How well do first-principles methods describe nickelblödite (Na2Ni(SO4)2·4H2O)?

Density: calculated: r2SCAN+U 2.53 g/cm³ | experiment: 2.43 g/cm³ (nickelblödite)
Volume: calculated: r2SCAN+U 9.68 Å³/atom | experiment: 9.82 Å³/atom (294 K, diffraction)